We ran r2SCAN meta-GGA on SnPbYI7 (tin lead yttrium iodide) (space group Cm, no. 8) and found that its ⟨d_NN⟩ (Y site, 4-fold coordination) is 3.031 Å. When NbPd2 intermetallic (space group Immm, no. 71) (biaxially strained by -3% in the (100) plane) is calculated with r2SCAN meta-GGA, the V/N is 15.2 Å3/atom. We ran PET-MAD-S 1.6 (machine-learned potential) on ZrNb3N4 (zirconium niobium nitride) (space group I4/mmm, no. 139) and found that its lowest optical phonon frequency at Γ (imaginary shown as negative) is -234.9 cm^-1. When SrIrCuZn intermetallic (space group R3m, no. 160) is calculated with MACE-MPA-0 (machine-learned potential), the V/N is 21.8 Å3/atom. We ran PET-OMAD-S (machine-learned potential) on Ca5S4Se (space group I4/mmm, no. 139) (remark: without LO-TO splitting) and found that its top zone-centre optical mode is 305 cm^-1. When Sn3PbS8 (tin lead sulfide) (space group R-3, no. 148) is calculated with HSE06 hybrid DFT, the computed electronic band gap is 0.77 eV. We ran HSE06+D3(BJ) on TaNb3Se2 (tantalum niobium selenide) (space group P4mm, no. 99) (+3% biaxial strain parallel to (001), zero out-of-plane strain) (remark: without LO-TO splitting) and found that its top zone-centre optical mode is 273 cm^-1. When CrNi5 intermetallic (space group F-43m, no. 216) is calculated with PBEsol+SOC (remark: not the ground state), the computed electronic band gap is 0.00 eV. When Ba3P2O2Se6 (space group P-3m1, no. 164) is calculated with PBEsol+D3(BJ), the computed minimum direct band gap is 1.111 eV. When Sc2S2Te (space group Immm, no. 71) (biaxially strained by +1.5% in the (100) plane) is calculated with DFT (PBEsol), the V/N is 24.6 Å3/atom. When NiAl (space group Amm2) is calculated with MGGAC, the near-Fermi-level density of states (DOS, window half-width ≈ 0.2 eV) is 0.581 states/eV per atom. When BaCaAg4S4 (barium calcium silver sulfide) (space group C2/m, no. 12) is calculated with SevenNet-l3i5 (machine-learned potential), the speed of sound (shear waves, polycrystal) is 1.804 km s⁻¹ and the Debye temperature Θ_D from the average sound velocity is 212.3 K. When NaTlFe2S4 (sodium thallium iron sulfide) (space group C2, no. 5) is calculated with mTASK, the largest local magnetic moment (spin contribution) is 3.319 μ_B. We ran vdW-DF3-opt2 on Ti6Mn3TlSn2 intermetallic (space group Cmmm, no. 65) and found that its near-Fermi-level density of states (DOS, window half-width ≈ 0.4 eV) is 0.824 states/eV per atom. When PbGe2Br6 (space group C2/m) is calculated with DFT-LDA (remark: doubtful: it includes the strain energy of another functional's geometry), the ΔH_f is -0.93 eV atom⁻¹. When Ag2CuAsTe4 (space group I-4, no. 82) (biaxially strained by +2% in the (110) plane) is calculated with DFT (PBEsol), the lowest optical phonon frequency at Γ (imaginary shown as negative) is 30.50 cm^-1. We ran r2SCAN meta-GGA on InGa3Al2N6 (indium gallium aluminum nitride) (space group P-4m2, no. 115) and found that its V/N is 11.7 Å3/atom. We ran DFT (PBEsol) on ZrTaAl4 intermetallic (space group F-43m, no. 216) and found that its V/N is 16.3 Å3/atom. When Hf3Te (hafnium telluride) (space group Pm-3n, no. 223) is calculated with DFT (PBEsol), the ΔH_f is -0.24 eV atom⁻¹. We ran r2SCAN meta-GGA on Pb2Sn2SeTe3 (space group R3m, no. 160) (biaxially strained by -0.5% in the (0001) plane) (remark: without LO-TO splitting) and found that its top zone-centre optical mode is 141 cm^-1. We ran HSE06 hybrid DFT on La3YSb4 (lanthanum yttrium antimonide) (space group Cmmm, no. 65) (remark: without LO-TO splitting) and found that its top zone-centre optical mode is 158 cm^-1. When BeLi2SiTe4 (space group I-4, no. 82) is calculated with revPBE0, the computed electronic band gap is 2.93 eV. We ran vdW-DF3-opt1 on hexagonal CsMgCl3 (space group P63/mmc) and found that its V/N is 26.8 Å3/atom. When YAu2Ga3 intermetallic (space group P6/mmm, no. 191) is calculated with DFT (PBEsol) (remark: without LO-TO splitting), the top zone-centre optical mode is 256 cm^-1. When WSe3 (tungsten selenide) (space group Pbcm, no. 57) is calculated with HSE06 hybrid DFT, the V/N is 46.5 Å3/atom. As measured, LiInO2 (I41/amd) has an optical gap of 4.0 eV (from a Tauc plot, at an unstated temperature, by diffuse reflectance, on a powder). When α-LiFeO2-type LiInO2 is calculated with GW (G0W0 from r²SCAN), the computed electronic band gap is 3.55 eV. We ran HSE06 hybrid DFT on MgCu2Ga intermetallic (space group P4/mmm, no. 123) and found that its near-Fermi-level density of states (DOS, window half-width ≈ 0.2 eV) is 0.233 states/eV per atom, its mean Fermi speed is 11.82 10⁵ m/s, its modulus of rigidity (Hill average) is 38.49 GPa, its Young's modulus E in the Hill approximation is 100.4 GPa, its single-crystal elastic constant C11 is 162.2 GPa and its single-crystal elastic constant C12 is 25.40 GPa. Experimentally, NiSi (Pnma) has a volume of 12.10 Å³/atom (diffraction). We ran PET-MAD-S 1.6 (machine-learned potential) on B20 NiSi (space group P213) and found that its V/N is 11.2 Å3/atom. When Ti2Sn3C5 (space group R3m) is calculated with r2SCAN meta-GGA, the CBM effective mass is 0.74 m0. As measured, Cs2AgBiCl6 (Fm-3m) has a highest zone-centre phonon of 280 cm⁻¹ (single crystal, Raman spectroscopy at 532 nm). We ran r2SCAN meta-GGA on Cs2AgBiCl6 double perovskite (space group Fm-3m) (remark: without LO-TO splitting) and found that its top zone-centre optical mode is 275 cm^-1. When Zn2InNO2 (space group Cmc21, no. 36) is calculated with PET-OMat-S (machine-learned potential), the V/N is 13.6 Å3/atom. We ran DFT (PBEsol) on MnCr2Se4 (manganese chromium selenide) (space group P-1, no. 2) and found that its net magnetization is 0.00 μB/atom.